DFT results

Calculations on Nb2NiBe3 [P63/mmc] with DFT-r2SCAN yield a largest local moment of 0.36 μ_B, a magnetisation μ$_{0M}$ of 0.22 T, an abs((N_↑ − N_↓)/(N_↑ + N_↓)) at E$_{F}$ of 20 % and an energy of the lowest non-ferromagnetic order relative to the ferromagnetic state of 3.4 meV per magnetic atom.
With DFT-r2SCAN, we obtain for Mn$_{4}$FeGe [I4$_{1}$/amd, #141] a largest local moment of 3.45 μ_B, a magnetisation μ$_{0M}$ of 0.00 T, an abs((N_↑ − N_↓)/(N_↑ + N_↓)) at E$_{F}$ of 0.0 % and an energy of the lowest non-ferromagnetic order relative to the ferromagnetic state of -163 meV per magnetic atom.
Calculations on Ba$_{3}$MnFeO$_{5}$(OH)$_{2}$ [P1, #1] with r2SCAN+rVV10 yield a largest local moment of 3.58 μ_B, a magnetisation μ$_{0M}$ of 0.00 T, an abs((N_↑ − N_↓)/(N_↑ + N_↓)) at E$_{F}$ of 0.0 % and an energy of the lowest non-ferromagnetic order relative to the ferromagnetic state of -140 meV per magnetic atom.
With r2SCAN+U, we obtain for Sr$_{8}$Ni$_{8}$O$_{23}$ [P6$_{3}$/mmc, #194] a largest local moment of 1.69 μ_B, a magnetisation μ$_{0M}$ of 0.00 T and an energy of the lowest non-ferromagnetic order relative to the ferromagnetic state of -1 meV per magnetic atom.
With DFT-r2SCAN, we obtain for Nb$_{2}$V$_{4}$BeAl [P4/mmm, #123] a largest local moment of 1.93 μ_B, a magnetisation μ$_{0M}$ of 0.00 T, an abs((N_↑ − N_↓)/(N_↑ + N_↓)) at E$_{F}$ of 0.0 % and an energy of the lowest non-ferromagnetic order relative to the ferromagnetic state of -250 meV per magnetic atom.
Experimentally, Mn5Ge3 (P63/mcm) has an ordered moment of 3.32 μB (for Mn, roughly, the larger of two Mn sites, at 5 K, by neutron diffraction, on a powder) and a saturation magnetisation of 1.343 T (bulk material). Calculations on Mn$_{5}$Ge$_{3}$ [P6$_{3}$/mcm, #193] with DFT-r2SCAN yield a largest local moment of 3.45 μ_B, a magnetisation μ$_{0M}$ of 1.60 T, an abs((N_↑ − N_↓)/(N_↑ + N_↓)) at E$_{F}$ of 8 % and an energy of the lowest non-ferromagnetic order relative to the ferromagnetic state of 13.9 meV per magnetic atom.
With DFT-r2SCAN, we obtain for Li$_{4}$Fe$_{4}$N$_{5}$ [I$\bar{4}$m2, #119] a largest local moment of 3.16 μ_B, a magnetisation μ$_{0M}$ of 0.00 T and an abs((N_↑ − N_↓)/(N_↑ + N_↓)) at E$_{F}$ of 0.0 %.
Calculations on Mn6PdBi6 [P-62m] with DFT-r2SCAN yield a largest local moment of 4.15 μ_B, a magnetisation μ$_{0M}$ of 0.91 T, an abs((N_↑ − N_↓)/(N_↑ + N_↓)) at E$_{F}$ of 7 % and an energy of the lowest non-ferromagnetic order relative to the ferromagnetic state of 70 meV per magnetic atom.